When Se2Si (Ibam) is measured, the highest zone-centre phonon is 515 cm⁻¹ (bulk chain structure of edge-sharing tetrahedra, Raman). orthorhombic Se2Si was studied in PBE+D3(BJ) (remark: without LO-TO splitting), where its highest zone-center phonon frequency equals 492 cm⁻¹.